DFT results

Q: What does PBEsol give for LiHfPd₂ in Fm3̄m, cubic?
A: The cell volume per atom is 16 Å³ per atom.

Task: estimate the HSE06 result for Ba₅SrLa₂Zn₈ in I4/mmm, tetragonal.
Answer: cell volume per atom 32 Å³ per atom

Q: What does r2SCAN give for La3AsS3 in P21/m (-0.8% uniaxial strain along [001])?
A: The cell volume per atom is 29 Å³ per atom.

Q: What does PBEsol give for RuIr3Co4 in C2/m (spins parallel)?
A: The cell volume per atom is 12 Å³ per atom.

Q: What does r2SCAN give for AgAu₃Sn in C2/c, monoclinic?
A: The cell volume per atom is 19 Å³ per atom.

Q: What does HSE06 give for Sr₂Se₃ in P1̄, triclinic?
A: The cell volume per atom is 30 Å³ per atom.

Task: estimate the PBEsol result for Ir₅Al₇ in P3m1, trigonal.
Answer: cell volume per atom 14 Å³ per atom

Task: estimate the r2SCAN result for TaW₃Mo₄Ru₄Pt₄ in Immm, orthorhombic (ε_biax = -3% in the (001) plane).
Answer: cell volume per atom 14 Å³ per atom

Q: What does r2SCAN+SOC give for Y₃Cu₄Al₂ in C2/m, monoclinic?
A: The cell volume per atom is 19 Å³ per atom.

Task: estimate the PBEsol result for BaHfBi₂O₈ in C2/m, monoclinic.
Answer: cell volume per atom 16 Å³ per atom

Task: estimate the PET-OMAD-S (machine-learned potential) result for CsIn₃ in I4̄m2, tetragonal (-0.5% strain applied along the [001] axis).
Answer: cell volume per atom 34 Å³ per atom
Experimentally, unstrained CsIn3 (I-4m2) has a volume of 34.77 Å³/atom (diffraction).

Q: What does SevenNet-0+D3(BJ) (machine-learned potential) give for C26H26S2 in P-1 (remark: doubtful: it relaxed to a cell whose proportions differ from the given one's by over 8%)?
A: The cell volume per atom is 9 Å³ per atom.
In experiments on it, the volume is 9.44 Å³/atom (120 K, diffraction).

Task: estimate the HSE03 result for FeNi₃ in I4/mmm, tetragonal.
Answer: cell volume per atom 11 Å³ per atom
Experimentally, FeNi3 (Pm-3m) has a volume of 11.14 Å³/atom (diffraction).

Task: estimate the r2SCAN+D3(BJ) result for Y₂Pd₃ZnSi₄ in P4̄m2, tetragonal (ε_biax = +1% in the (001) plane).
Answer: cell volume per atom 17 Å³ per atom

Task: estimate the optB88-vdW result for SnZrSe₂Te₂ in C2/m, monoclinic.
Answer: cell volume per atom 30 Å³ per atom

Task: estimate the PBEsol result for Zr2NiGa3 in R-3m.
Answer: cell volume per atom 16 Å³ per atom

Q: What does SevenNet-0 (machine-learned potential) give for TaTiCo₂ in Pmmm, orthorhombic (P4/mmm configuration)?
A: The cell volume per atom is 14 Å³ per atom.

Q: What does TM give for Li₂ThBi₂ in P3̄m1, trigonal (under an applied pressure of 1 GPa)?
A: The cell volume per atom is 27 Å³ per atom.

Q: What does r2SCAN give for BaSrZr₂O₆ in R3m, rhombohedral (under an applied pressure of 5 GPa)?
A: The cell volume per atom is 14 Å³ per atom.

Q: What does SevenNet-l3i5 (machine-learned potential) give for Lu6AsS4 in Cmcm?
A: The cell volume per atom is 21 Å³ per atom.

Task: estimate the r2SCAN+rVV10 result for BiCrCl₆ in C2, monoclinic (moments aligned in the same direction).
Answer: cell volume per atom 27 Å³ per atom

Task: estimate the LDA result for alpha-CF₄.
Answer: cell volume per atom 11 Å³ per atom
Measurements on CF4 (C2/c) find a volume of 13.28 Å³/atom (diffraction).

Q: What does r2SCAN give for Co₃AgNi₄ in P4/mmm, tetragonal?
A: The cell volume per atom is 11 Å³ per atom.

Task: estimate the r2SCAN result for NaKIn₂O₂ in Cm, monoclinic.
Answer: cell volume per atom 21 Å³ per atom

Q: What does SevenNet-0 (machine-learned potential) give for Ta₅Nb₃Mn₄In₄ in I4mm, tetragonal?
A: The cell volume per atom is 18 Å³ per atom.

Q: What does LDA give for CoAgCu2 in P2/m?
A: The cell volume per atom is 12 Å³ per atom.

Q: What does MACE-MPA-0 (machine-learned potential) give for TaRu4Au in F-43m?
A: The cell volume per atom is 15 Å³ per atom.

Task: estimate the HSE06 result for CaP4 in P21/c.
Answer: cell volume per atom 23 Å³ per atom

Task: estimate the PET-OMat-S+D3(BJ) (machine-learned potential) result for Cs2TlAlCl6 in Fm-3m (-0.75% biaxial strain in the (111) plane).
Answer: cell volume per atom 31 Å³ per atom

Task: estimate the r2SCAN result for Mo₂CrSi₆ in C222, orthorhombic.
Answer: cell volume per atom 13 Å³ per atom

Q: What does MACE-MPA-0 (machine-learned potential) give for Sc₄SnBiTe₂ in P2/m, monoclinic?
A: The cell volume per atom is 26 Å³ per atom.

Task: estimate the MS2 result for Pt3Ni3PdSi2 in I-4m2 (at 6 GPa).
Answer: cell volume per atom 14 Å³ per atom